We ran revPBE on alpha-Gd and found that its magnetic moment is 7.82 μB per atom. Measurements on Gd (P63/mmc) find a saturation moment per atom of 7.63 μB (0 K).
We ran DFT (PBE) on a neutral Zr vacancy in HfZrN2 (space group P-6m2) (36-atom cell, from the pure elements) and found that its formation energy is 3.70 eV.
When rocksalt BaSe (space group Fm-3m, no. 225) is calculated with DFT (PBEsol), the lattice constant a is 6.566 Å, the density is 5.075 g/cm³, the mean distance to the nearest neighbour is 3.283 Å and the mean distance from Se to its 6 nearest neighbours is 3.283 Å. Experiment gives it a = 6.595 Å (quoted experimental value) and a density of 5.02 g/cm³ (cubic, 298 K).
When Cs2FI(11-20) (space group R-3m, no. 166) (film thickness 7.2 Å) is calculated with HSE06@PBE, the theoretical band gap is 4.15 eV.